Calculated properties

rhombohedral NiPrO3 (space group R-3c); r2SCAN; volume: 11.1 Å3/atom [experiment: NiPrO3 (Pnma): volume 11.08 Å³/atom (diffraction)]
rhombohedral La2CCl (space group R-3m); derived from the RPA on the volume (on r2SCAN's orbitals); ρ_RPA: 5.80 g cm⁻³
orthorhombic Co2Ca3O7 (space group Cmc2_1); r2SCANh; formation energy per atom: -2.16 eV per atom
Hg2Ge2AsP3 (space group C2); r2SCAN; shear modulus G: 38 GPa; Young's modulus: 96 GPa
MgB4 (space group Pnma); a photovoltaic cell's simulation (drift-diffusion, with HSE06's gap and AMSET on r2SCAN's bands); monochromatic cell efficiency η at 638 nm: 7.2 %; J–V curve fill factor at a laser wavelength of 638 nm: 60 %; J_sc/P_in (638 nm laser): 480 mA/W; Voc (638 nm laser): 0.25 V
NaBr (space group P63/mmc); r2SCAN; shear modulus G: 4 GPa; Young's modulus: 12 GPa [experiment: NaBr (NaCl structure, Fm-3m): Young's modulus 29.26 GPa (polycrystal, 298 K, Voigt-Reuss-Hill average of single-crystal constants, from single-crystal elastic constants); NaBr (cubic, Fm-3m): shear modulus 11 GPa (polycrystal, 293 K)]
rhombohedral Ni3Y (space group R-3m), (01-12) surface plane; r2SCAN; specific surface energy: 1.82 J/m2
tetragonal GaIrZr4 (space group I422); r2SCAN (remark: the crystal is unstable); energy released on H2 uptake: 2.45 eV per molecule